In the lab, unstrained InSb (sphalerite, F-43m) shows a band gap of 0.18 eV (at Γ). Calculations on wurtzite indium(III) antimonide (uniaxially strained by +0.8% along [1-100]) with mBJ (remark: doubtful: the gap is so narrow that the bands may be crossed or inverted) yield a calculated direct gap Eg,dir of 0.060 eV.

When AlGaO3 (alloy, R-3c) is measured, the band gap is 6.45 eV (film, XPS energy-loss onset). With PBEsol, we obtain for AlGaO3 (#161) (ε_biax = +1.5% in the (0001) plane) a calculated direct gap Eg,dir of 3.697 eV.

With GW (G0W0@PBE), we obtain for RbYTiO4 (I4mm) a calculated direct gap Eg,dir of 4.684 eV.

Calculations on Cd4SSeTe2 (#6) (uniaxially strained by -0.5% along [010]) with PBE+D3(BJ) (remark: doubtful: the gap is so narrow that the bands may be crossed or inverted) yield a calculated direct gap Eg,dir of 0.095 eV.

Experiment gives SiO2 (P42/mnm) an optical gap of 8.75 eV (single crystal, 290 K, optical absorption threshold). With GW (G0W0@LDA), we obtain for stishovite (silicon dioxide) (#136) a calculated direct gap Eg,dir of 8.273 eV.

With HSE06@PBE, we obtain for Rb2GeS3 (#12) (ε_biax = +4.5% in the (001) plane) a calculated direct gap Eg,dir of 3.459 eV.

In the lab, BN (hexagonal (layered), P63/mmc) shows a smallest direct gap of 6.42 eV (film, 300 K, photocurrent excitation spectroscopy). With GW (G0W0@PBE), we obtain for w-boron nitride (#186) (ε_biax = +0.75% in the (0001) plane) a calculated direct gap Eg,dir of 10.16 eV.

Calculations on Al3PAs2 (#44) (uniaxially strained by -1% along [010]) with HSE06@PBE yield a calculated direct gap Eg,dir of 2.287 eV.

Calculations on HfSiC2 (#156) with GW (G0W0@PBE) yield a calculated direct gap Eg,dir of 1.774 eV.

With BLYP, we obtain for Zr2PbBaO6 (#38) a calculated direct gap Eg,dir of 3.609 eV.

Experimentally, YNbO4 (monoclinic fergusonite, C2/c) has a band gap of 4.55 eV (powder, UV-vis diffuse reflectance). With PBE0@PBE, we obtain for yttrium niobate (#65) a calculated direct gap Eg,dir of 5.131 eV.

Calculations on InAgPCl (#156) with HSE06@PBE yield a calculated direct gap Eg,dir of 1.553 eV.

Calculations on GaBP2 (P3m1) with HSE06@PBE yield a calculated direct gap Eg,dir of 1.762 eV.

Calculations on carbon dioxide (#46) with HSE06@PBE yield a calculated direct gap Eg,dir of 9.609 eV.

In experiments on unstrained GaP (F-43m), the smallest direct gap is 2.77 eV (298 K, spectroscopic ellipsometry). Calculations on GaP (F-43m) (on the lattice of GaAs) with HSE06@PBE yield a calculated direct gap Eg,dir of 1.637 eV.

With SCAN, we obtain for Ti2SnPb3O9 (#25) a calculated direct gap Eg,dir of 2.491 eV.

With PBE0@PBE, we obtain for an atomically thin sheet of BiSbS3 a calculated direct gap Eg,dir of 2.330 eV.

With PBE, we obtain for Ge3Si (#8) a calculated direct gap Eg,dir of 0.311 eV.

Calculations on ZrSi5C6 (#156) with HSE06@PBE yield a calculated direct gap Eg,dir of 1.787 eV.

With HSE06@PBE, we obtain for SnGeSi2O8 (Cmm2) (-1% biaxial strain in the (001) plane) a calculated direct gap Eg,dir of 4.590 eV.

With GW (G0W0@PBE), we obtain for scandium tantalate (#115) a calculated direct gap Eg,dir of 4.102 eV.

With PBEsol, we obtain for hafnium titanate (#123) (keeping the HfZrO4 lattice) a calculated direct gap Eg,dir of 1.264 eV.

Calculations on PbSi2C3 (#44) with PBEsol yield a calculated direct gap Eg,dir of 0.593 eV.

Calculations on Te2Se7 (P1) (at 1 GPa) with HSE06@PBE yield a calculated direct gap Eg,dir of 0.558 eV.

With rev-vdW-DF2, we obtain for O3-ScNaO2 (ε_biax = +4.5% in the (0001) plane) a calculated direct gap Eg,dir of 4.450 eV.

With PBEsol, we obtain for Ta2LiKO6 (#146) a calculated direct gap Eg,dir of 2.820 eV.

Calculations on SnSi3C4 (#156) with GLLB-SC yield a calculated direct gap Eg,dir of 3.306 eV.

Calculations on AlGa2BAs4 (#6) (uniaxial ε_[100] = +1.5%, ε⊥ = 0) with PBEsol0 yield a calculated direct gap Eg,dir of 1.926 eV.

Calculations on ZnMgSSe (#156) (ε_biax = +2.4% in the (0001) plane) with HSE06@PBE yield a calculated direct gap Eg,dir of 2.936 eV.

When Al0.5Ga1.5O3 (alloy, monoclinic beta, C2/m) is measured, the band gap is 5.15 eV (film, XPS energy loss onset). With PBE+D3, we obtain for Ga3AlO6 (Cm) (+0.75% uniaxial strain along [001]) a calculated direct gap Eg,dir of 2.449 eV.

Calculations on NbTa2AsO10 (#6) (under 20 GPa) with AM05 yield a calculated direct gap Eg,dir of 0.815 eV.

With HSE06, we obtain for an atomically thin sheet of tungsten disulphide a calculated direct gap Eg,dir of 2.460 eV.